B6O (R-3m): theory against experiment

Volume. Measurements give 7.37 Å³/atom (diffraction) and 7.34 Å³/atom (diffraction). Calculations give 7.28 Å³/atom with AM05, 7.52 Å³/atom with RPBE, 7.1 Å³/atom with DFT (LDA), 7.427 Å³/atom with optPBE-vdW, 7.26 Å³/atom with PBE0, 7.31 Å³/atom with vdW-DF3-opt2, 7.289 Å³/atom with DFT-PBEsol, 7.37 Å³/atom with optB88-vdW, 7.31 Å³/atom with DFT-r2SCAN, 7.36 Å³/atom with optB86b-vdW, 7.38 Å³/atom with DFT-PBE, 7.26 Å³/atom with DFT-HSE06, 7.284 Å³/atom with PET-OMAD-S (machine-learned potential) and 7.25 Å³/atom with r²SCAN+D3.

Lattice constant a. Experiment gives 5.385 Å (rhombohedral, alpha-boron related, hexagonal setting, powder X-ray diffraction). Calculations give 5.332 Å with HSE06+D3, 5.368 Å with r²SCAN+rVV10, 5.415 Å with BLYP, 5.399 Å with rVV10, 5.377 Å with DFT-r2SCAN, 5.37 Å with DFT-PBEsol, 5.358 Å with PBE0, 5.383 Å with rev-vdW-DF2, 5.377 Å with vdW-DF3-opt2, 5.325 Å with DFT (LDA), 5.389 Å with optB86b-vdW, 5.391 Å with DFT-PBE, 5.39 Å with vdW-DF-cx and 5.358 Å with DFT-HSE06.

Lattice constant c. Measurements give 12.325 Å, 12.331 Å (diffraction), 12.319 Å (diffraction) and 12.32 Å (rhombohedral, alpha-boron related, hexagonal setting, powder X-ray diffraction). Calculations give 12.32 Å with DFT-PBE, 12.28 Å with rev-vdW-DF2, 12.26 Å with PBE0, 12.26 Å with DFT-HSE06, 12.28 Å with DFT-r2SCAN, 12.26 Å with r²SCANh, 12.39 Å with BLYP, 12.27 Å with revTPSS, 12.26 Å with DFT-PBEsol, 12.3 Å with optB86b-vdW, 12.33 Å with LAK, 12.26 Å with r²SCAN+rVV10, 12.31 Å with B3LYP and 12.15 Å with DFT (LDA).

Density. In the lab it is 2.65 g/cm³ (B4C type, powder, calculated from cell for B12O2, X-ray density) and 2.64 g/cm³ (B4C type, powder). Calculations give 2.63 g/cm³ with r²SCAN+rVV10, 2.631 g/cm³ with DFT-PBEsol, 2.62 g/cm³ with DFT-r2SCAN and 2.6 g/cm³ with DFT-PBE.

Bulk modulus. In the lab it is 243 GPa (polycrystal, 99% dense, pulse-echo ultrasound), 228 GPa and 221 GPa (ceramic, 298 K, with <1% B2O3, extrapolated to zero porosity). Calculations give 245 GPa with HSEsol, 241 GPa with DFT-HSE06, 219 GPa with RPBE, 219 GPa with vdW-DF2, 233 GPa with DFT-PBEsol, 234 GPa with LAK, 227 GPa with DFT-PBE, 237 GPa with DFT-r2SCAN, 238 GPa with r²SCAN+rVV10, 244 GPa with DFT (LDA), 231 GPa with vdW-DF3-opt2, 242 GPa with PBE0, 228 GPa with optB86b-vdW and 219 GPa with BLYP.

Young's modulus. Measurements give 459 GPa (ceramic, 298 K, with <1% B2O3, extrapolated to zero porosity). Calculations give 477 GPa with optB88-vdW, 505 GPa with SCAN, 468 GPa with vdW-DF-cx, 510 GPa with B3LYP, 475 GPa with rev-vdW-DF2, 477 GPa with vdW-DF3-opt2, 510 GPa with DFT-HSE06, 477 GPa with DFT-PBE, 479 GPa with DFT-PBEsol, 487 GPa with PBE+D3, 468 GPa with revPBE, 511 GPa with PBE0, 498 GPa with DFT (LDA) and 504 GPa with DFT-r2SCAN.